{"compound": "ScGa2", "space_group": "Cmcm", "method": "r2SCAN+D3(BJ)", "mean atomic volume [A^3/atom]": 18.0, "lab value": "ScGa2 (Imma): volume = 18.06 Å³/atom (diffraction)"}
{"compound": "Ga1 Gd1 O3", "space_group": "C2/m", "method": "DFT-PBEsol", "remark": "doubtful: the cell and its end members may not have kept one structure", "Ga₂O₃–Gd₂O₃ mixing energy (C2/m endmembers as reference) [meV per atom]": 127.2}
{"compound": "Ge7 Pb3", "space_group": "R3m", "method": "r2SCAN+rVV10", "electronic density of states near the Fermi level (within about 0.2 eV) [states/eV per atom]": 0.257}
{"compound": "Ga2AlP3", "space_group": "C2221", "method": "DFT (r2SCAN)", "mean atomic volume [A^3/atom]": 20.4}
{"compound": "Al1 Co2 Ta1", "space_group": "P4/mmm", "method": "MS2", "calculated band-gap energy [eV]": 0.00}
{"compound": "Si2CGe", "space_group": "Fmm2", "system": "-2.4% uniaxial strain along [001], other dimensions held", "method": "DFT (LDA)", "electronic density of states near the Fermi level (within about 0.2 eV) [states/eV per atom]": 0.051}
{"compound": "SrMgTi2N4", "space_group": "P4mm", "method": "DFT (r2SCAN)", "calculated minimum vertical band gap [eV]": 1.189}
{"compound": "Au1 Br1 Cs2", "space_group": "Fm-3m", "method": "vdW-DF-cx", "formation enthalpy [eV per atom]": -1.27}
{"compound": "Ge1 O1", "space_group": "Imm2", "method": "optPBE-vdW", "mean atomic volume [A^3/atom]": 20.8}
{"compound": "Ba4H4At3Br", "space_group": "I4mm", "method": "DFT (r2SCAN)", "effective mass of electrons [m_0]": 0.52}
{"compound": "hexagonal Ti₃Sn", "method": "vdW-DF3-opt1", "mean atomic volume [A^3/atom]": 17.4}
{"compound": "ordered Ba₀.₅Sr₀.₂₅Ca₀.₂₅S", "space_group": "Cmmm", "method": "DFT (r2SCAN)", "mean atomic volume [A^3/atom]": 29.6}
{"compound": "Cs2 F6 Li1 Rb3", "space_group": "C2", "method": "PET-MAD-S 1.6 (machine-learned potential)", "remark": "without LO-TO splitting", "highest optical phonon frequency at Γ [cm⁻¹]": 409}
{"compound": "Cu1 Ge2 Pd1 Sr1", "space_group": "I-4m2", "method": "DFT-PBEsol", "lowest optical phonon frequency at Γ (imaginary shown as negative) [cm⁻¹]": 41.59, "phonon-limited basal-plane resistivity at 300 K [micro-ohm cm]": 28.77, "ρc (phonon-limited, 300 K) [micro-ohm cm]": 17.99, "dimensionless electron–phonon coupling λel-ph": 0.667, "mean free path of electrons at 300 K [nm]": 5.391}
{"compound": "Te1 Zn1", "space_group": "P6₄22", "system": "under biaxial strain of +2.4% in the (11-20) plane", "method": "DD-r2SCANH", "calculated band-gap energy [eV]": 1.32, "lab value": "unstrained Te1 Zn1 (F-43m): band gap = 2.3 eV (bulk)"}
{"compound": "Al1 Hf1 O6 Sr2", "space_group": "Fm-3m", "method": "hybrid DFT (HSE06)", "remark": "doubtful: it includes the strain energy of another functional's geometry", "formation enthalpy [eV per atom]": -2.97}
{"compound": "TiGeO4", "space_group": "Cmmm", "method": "LDA+U", "mean atomic volume [A^3/atom]": 9.9}
{"compound": "WVSe3Te", "space_group": "P3m1", "system": "on the lattice of WMoSe3Te", "method": "r2SCAN+D3(BJ)", "⟨dNN⟩ [Å]": 2.557, "mean V-site bond distance (CN = 6) [Å]": 2.575}
{"compound": "At3 Tl2", "space_group": "I4₁/amd", "method": "DFT (r2SCAN)", "remark": "without LO-TO splitting", "highest optical phonon frequency at Γ [cm⁻¹]": 95}
{"compound": "ordered Cd₀.₅Zn₀.₅S₀.₂₅Te₀.₅Se₀.₂₅", "space_group": "Pm", "method": "AK13", "harmonic mean of the directional hole effective masses [m_0]": 0.383}
{"compound": "Mg1 O1 Y3", "space_group": "Pm-3m", "system": "keeping the MgSc₃O lattice", "method": "MACE-MPA-0 (machine-learned potential)", "lowest optical phonon frequency at Γ (imaginary shown as negative) [cm⁻¹]": 118.7}
{"compound": "O4 Sn1 Zn2", "space_group": "I-42m", "method": "DFT (r2SCAN)", "static dielectric constant ε0": 7.8}
{"compound": "BaLu2O4", "space_group": "Fd-3m", "method": "MS0", "mean atomic volume [A^3/atom]": 16.7}
{"compound": "SrBiBS4", "space_group": "C2/m", "system": "+2.4% biaxial strain in the (100) plane", "method": "DFT (r2SCAN)", "length of lattice vector a [Å]": 14.27, "cell length b [Å]": 6.349, "c-axis lattice parameter [Å]": 7.774, "density ρ [g/cm^3]": 4.213, "⟨dNN⟩ [Å]": 2.189, "shortest B–X distance (X in the first shell) [Å]": 1.796}